{"formula": "Ba2H3Hf2N3", "sg": "P-4m2", "xc": "PET-MAD-S 1.6 (machine-learned potential)", "elastic modulus C44 [GPa]": 65.66, "ν (Hill average)": 0.238, "longitudinal wave velocity of the polycrystalline aggregate [km/s]": 5.081, "transverse wave speed cT in a polycrystalline solid [km/s]": 2.979, "Debye characteristic temperature from elastic data [K]": 399.1}
{"formula": "CoN", "sg": "F-43m", "xc": "GGA-PBEsol", "elastic modulus C44 [GPa]": 68.51, "isotropically averaged Drude plasma energy [eV]": 7.573, "direction-averaged ρλ [10⁻¹⁶ Ω m²]": 4.779, "ν (Hill average)": 0.408, "longitudinal wave velocity of the polycrystalline aggregate [km/s]": 7.331, "transverse wave speed cT in a polycrystalline solid [km/s]": 2.888}
{"formula": "Cu4GaNbO8", "sg": "I-4m2", "xc": "PET-OMat-S (machine-learned potential)", "elastic modulus C44 [GPa]": 26.34}
{"formula": "Mn2RuCoGe2", "sg": "P-6m2", "xc": "PET-OMat-S (machine-learned potential)", "elastic modulus C44 [GPa]": 15.48}
{"formula": "AlMoN2", "sg": "P-3m1", "xc": "PET-OMat-S (machine-learned potential)", "elastic modulus C44 [GPa]": 200.1, "ν (Hill average)": 0.220, "longitudinal wave velocity of the polycrystalline aggregate [km/s]": 9.082, "transverse wave speed cT in a polycrystalline solid [km/s]": 5.442, "Debye characteristic temperature from elastic data [K]": 852.0}
{"formula": "B2 AgMg", "sg": "Pm-3m", "xc": "PBEsol+D3(BJ)", "elastic modulus C44 [GPa]": 66.41, "experiment": "C44 48 GPa (B2, single crystal, 298 K)"}
{"formula": "rock-salt HfN", "sg": "Fm-3m", "xc": "r2SCAN+rVV10", "elastic modulus C44 [GPa]": 127.8, "ν (Hill average)": 0.259, "longitudinal wave velocity of the polycrystalline aggregate [km/s]": 6.123, "transverse wave speed cT in a polycrystalline solid [km/s]": 3.494, "Debye characteristic temperature from elastic data [K]": 513.3, "experiment": "C44 150 GPa (rock salt), Poisson's ratio 0.25 (cubic), Debye temperature 291 K (NaCl type, 298 K, diffraction, X-ray Debye-Waller factors)"}
{"formula": "AgLiNbO6Ta", "sg": "R3", "xc": "MACE-MPA-0 (machine-learned potential)", "elastic modulus C44 [GPa]": 39.78, "ν (Hill average)": 0.290, "longitudinal wave velocity of the polycrystalline aggregate [km/s]": 5.011, "transverse wave speed cT in a polycrystalline solid [km/s]": 2.723, "Debye characteristic temperature from elastic data [K]": 394.6}
{"formula": "CuIn4Ni", "sg": "I422", "xc": "MACE-MPA-0 (machine-learned potential)", "elastic modulus C44 [GPa]": 18.90}
{"formula": "NbMo2", "sg": "P-3m1", "xc": "PET-OMat-S (machine-learned potential)", "elastic modulus C44 [GPa]": 99.72, "ν (Hill average)": 0.338, "longitudinal wave velocity of the polycrystalline aggregate [km/s]": 5.928, "transverse wave speed cT in a polycrystalline solid [km/s]": 2.934, "Debye characteristic temperature from elastic data [K]": 384.9}
{"formula": "bcc Ta", "xc": "DFT-LDA", "elastic modulus C44 [GPa]": 75.43, "ν (Hill average)": 0.353, "longitudinal wave velocity of the polycrystalline aggregate [km/s]": 4.250, "transverse wave speed cT in a polycrystalline solid [km/s]": 2.025, "Debye characteristic temperature from elastic data [K]": 262.7, "experiment": "C44 82 GPa (bcc, 300 K, adiabatic), Poisson's ratio 0.35 (body-centered cubic), longitudinal speed of sound 4.1 km/s (polycrystal, 293 K), transverse speed of sound 2.03 km/s, Debye temperature 240 K (compiled low-temperature limit)"}
{"formula": "CsReS4", "sg": "I41/amd", "xc": "MACE-MPA-0 (machine-learned potential)", "elastic modulus C44 [GPa]": 7.29, "ν (Hill average)": 0.342, "longitudinal wave velocity of the polycrystalline aggregate [km/s]": 2.338, "transverse wave speed cT in a polycrystalline solid [km/s]": 1.145, "Debye characteristic temperature from elastic data [K]": 117.6}
{"formula": "cristobalite-type AlO4P", "sg": "I-4", "xc": "PET-MAD-S 1.6 (machine-learned potential)", "elastic modulus C44 [GPa]": 20.13, "ν (Hill average)": 0.169, "longitudinal wave velocity of the polycrystalline aggregate [km/s]": 5.317, "transverse wave speed cT in a polycrystalline solid [km/s]": 3.357, "Debye characteristic temperature from elastic data [K]": 441.4, "experiment": "AlO4P (α-quartz type, P3121): Poisson's ratio 0.09 (298 K, Hill average from single-crystal constants, ultrasonic pulse), longitudinal speed of sound 5.29 km/s (298 K, Hill average from single-crystal constants, ultrasonic pulse), transverse speed of sound 3.55 km/s (298 K, Hill average from single-crystal constants, ultrasonic pulse), Debye temperature 492.5 K (298 K, from elastic constants, ultrasonic pulse)"}
{"formula": "O4ScTa", "sg": "I-4m2", "xc": "MACE-MPA-0 (machine-learned potential)", "elastic modulus C44 [GPa]": 40.72, "ν (Hill average)": 0.349, "longitudinal wave velocity of the polycrystalline aggregate [km/s]": 6.346, "transverse wave speed cT in a polycrystalline solid [km/s]": 3.058, "Debye characteristic temperature from elastic data [K]": 429.7}
{"formula": "cinnabar (HgS)", "sg": "P3221", "xc": "PET-OMat-S (machine-learned potential)", "elastic modulus C44 [GPa]": 9.44, "ν (Hill average)": 0.163, "longitudinal wave velocity of the polycrystalline aggregate [km/s]": 1.611, "transverse wave speed cT in a polycrystalline solid [km/s]": 1.022, "Debye characteristic temperature from elastic data [K]": 110.5, "experiment": "C44 21.4 GPa (cinnabar, single crystal), longitudinal speed of sound 2.4 km/s (cinnabar), transverse speed of sound 1.27 km/s (cinnabar); HgS (phase not stated): Debye temperature 152 K (calorimetric, extrapolated to 0 K)"}
{"formula": "NTiW", "sg": "P4/nmm", "xc": "PET-OMAD-S (machine-learned potential)", "elastic modulus C44 [GPa]": 89.13, "ν (Hill average)": 0.302, "longitudinal wave velocity of the polycrystalline aggregate [km/s]": 5.485, "transverse wave speed cT in a polycrystalline solid [km/s]": 2.922, "Debye characteristic temperature from elastic data [K]": 426.8}
{"formula": "Cd6Se5Te", "sg": "P3m1", "xc": "GGA-PBE", "elastic modulus C44 [GPa]": 12.11, "ν (Hill average)": 0.353, "longitudinal wave velocity of the polycrystalline aggregate [km/s]": 3.365, "transverse wave speed cT in a polycrystalline solid [km/s]": 1.604, "Debye characteristic temperature from elastic data [K]": 171.4}
{"formula": "AlInO3", "sg": "R3c", "xc": "MACE-MPA-0 (machine-learned potential)", "elastic modulus C44 [GPa]": 84.42, "ν (Hill average)": 0.269, "longitudinal wave velocity of the polycrystalline aggregate [km/s]": 6.955, "transverse wave speed cT in a polycrystalline solid [km/s]": 3.909, "Debye characteristic temperature from elastic data [K]": 590.3}
{"formula": "Cd3MgS2Te2", "sg": "P3m1", "xc": "PET-OMAD-S (machine-learned potential)", "elastic modulus C44 [GPa]": 13.42, "ν (Hill average)": 0.361, "longitudinal wave velocity of the polycrystalline aggregate [km/s]": 3.695, "transverse wave speed cT in a polycrystalline solid [km/s]": 1.724, "Debye characteristic temperature from elastic data [K]": 188.8}
{"formula": "CdMnSeTe", "sg": "P3m1", "xc": "PET-OMat-S (machine-learned potential)", "elastic modulus C44 [GPa]": 2.65, "ν (Hill average)": 0.430}
{"formula": "Mo", "sg": "Im-3m", "xc": "revPBE", "elastic modulus C44 [GPa]": 101.5, "ν (Hill average)": 0.304, "longitudinal wave velocity of the polycrystalline aggregate [km/s]": 6.500, "transverse wave speed cT in a polycrystalline solid [km/s]": 3.450, "Debye characteristic temperature from elastic data [K]": 455.6, "experiment": "C44 109.2 GPa (bcc, 298 K), Poisson's ratio 0.293 (bcc, 298 K), longitudinal speed of sound 6.29 km/s (293 K), transverse speed of sound 3350 m/s, or 3.35 km/s (298 K), Debye temperature 450 K (low-temperature value)"}
{"formula": "C2SiTi", "sg": "P63mc", "xc": "PET-OMat-S+D3(BJ) (machine-learned potential)", "elastic modulus C44 [GPa]": 53.44, "ν (Hill average)": 0.317, "longitudinal wave velocity of the polycrystalline aggregate [km/s]": 8.975, "transverse wave speed cT in a polycrystalline solid [km/s]": 4.646, "Debye characteristic temperature from elastic data [K]": 683.7}
{"formula": "Hg9KNi2", "sg": "P6/mmm", "xc": "MACE-MPA-0 (machine-learned potential)", "elastic modulus C44 [GPa]": 9.71}
{"formula": "BiSb3SeTe5", "sg": "R3m", "xc": "MACE-MPA-0+D3(BJ) (machine-learned potential)", "elastic modulus C44 [GPa]": 25.03}